We ran r2SCAN+rVV10 on Ca3Mn3SnGe2 (Cmme, orthorhombic) and found that its volume is 22.3 Å^3/atom. When CdB2O3F2 (P31m, trigonal) is calculated with r2SCAN+D4, the volume is 9.2 Å^3/atom. We ran r2SCAN on LiCaFe4As4 (P4/mmm) and found that its volume is 18.2 Å^3/atom. When NaRh2OsO6 (C2/m) is calculated with r2SCAN, the volume is 13.3 Å^3/atom. We ran r2SCAN+rVV10 on Cs2AgNbS4 (Fddd, orthorhombic) and found that its volume is 31.7 Å^3/atom. As measured, it has a volume of 32.21 Å³/atom (diffraction). When Cs2CdPdF6 (Fm-3m, cubic) is calculated with r2SCAN+rVV10, the volume is 17.1 Å^3/atom. When Sr4Co3RhO12 (P1, triclinic) is calculated with r2SCAN+U, the volume is 11.9 Å^3/atom. We ran r2SCAN+rVV10 on wolframite InTaO4 and found that its volume is 12.0 Å^3/atom. As measured, it has a volume of 11.98 Å³/atom (diffraction).